Q: What does r²SCAN give for Sr2ZrSnO6 (space group Fm-3m) (remark: doubtful: it includes the strain energy of another functional's geometry)?
A: The formation enthalpy is -3.08 eV/atom.

Q: What does LAK give for ordered MoS0.75SeTe0.25 (space group Cm, No. 8) (remark: doubtful: it includes the strain energy of another functional's geometry)?
A: The formation enthalpy is -0.68 eV/atom.

Task: estimate the SCAN result for ordered MoGe0.75Sn0.25 (space group R3m, No. 160).
Answer: average DOS within approximately ±0.2 eV of the Fermi level 0.662 states/eV per atom

Task: estimate the PBE+U result for Li2TaAsO6 (space group R-3, No. 148).
Answer: calculated band gap 2.90 eV

Q: What does GGA-PBEsol give for Fe2Pt3Pd3 (space group P4mm, No. 99)?
A: The formation enthalpy is -0.13 eV/atom.

Experiment gives unstrained Co2SiO4 (Pnma) a volume of 10.56 Å³/atom (diffraction).
Task: estimate the rigid-ion Morse (force field) result for Co2SiO4 (space group Fd-3m) (+1.6% biaxial strain in the (110) plane).
Answer: mean atomic volume 9.9 Å^3/atom

Q: What does GGA-PBE give for kappa-phase Zr9Mo4Ni?
A: The formation enthalpy is -0.14 eV/atom.

Q: What does GGA-PBEsol give for Sc4AlGaN6 (space group C2/m, No. 12) (biaxially strained by +2.4% in the (001) plane)?
A: The a-axis length is 5.537 angstrom, the b is 9.392 angstrom, the c-axis lattice parameter is 5.375 angstrom, the crystal density is 4.597 g/cc, the mean nearest-neighbor separation is 2.158 angstrom and the shortest N–neighbor distance in the first coordination shell is 2.135 angstrom.

Task: estimate the GGA-PBE result for In3AsSb2 (space group P3m1, No. 156).
Answer: crystal density 5.366 g/cc, mean nearest-neighbor separation 2.775 angstrom, a-axis length 4.579 angstrom, c-axis lattice parameter 22.60 angstrom and ⟨d⟩ from the In site to its 4 NNs 2.812 angstrom

Task: estimate the vdW-DF2 result for CrNbS2Se2 (space group P2/m) (+1.2% uniaxial strain along [010]).
Answer: average DOS within approximately ±0.2 eV of the Fermi level 0.376 states/eV per atom, spin polarization near the Fermi level 19.71 % and highest spin moment of any atom 2.685 Bohr magnetons

Task: estimate the GGA-PBEsol result for Ag6Cl5I (space group Cmmm, No. 65).
Answer: average electron effective mass 0.23 m_e

Q: What does GGA-PBE give for ordered Hf0.5Zr0.5O2 (space group P21/c, No. 14)?
A: The mean atomic volume is 12.8 Å^3/atom.

Q: What does PBE+D3(BJ) give for ordered In0.5Ga0.5Sb0.75P0.25 (space group R3m, No. 160) (ε_[11-20] = +4.5%, uniaxial) (remark: doubtful: it includes the strain energy of another functional's geometry)?
A: The energy relative to the unstrained structure is 15.43 meV per atom.

Q: What does GGA-PBE give for matlockite-type SrFCl (space group P4/nmm, No. 129) (remark: doubtful)?
A: The average electron effective mass is 0.58 m_e.

Q: What does GGA-PBEsol give for Li2SnWO6 (space group P4/m, No. 83) (external pressure of 5 GPa)?
A: The average electron effective mass is 0.43 m_e.

Task: estimate the r²SCAN result for ordered CdS0.75Se0.25 (space group Pmm2, No. 25).
Answer: mean atomic volume 26.2 Å^3/atom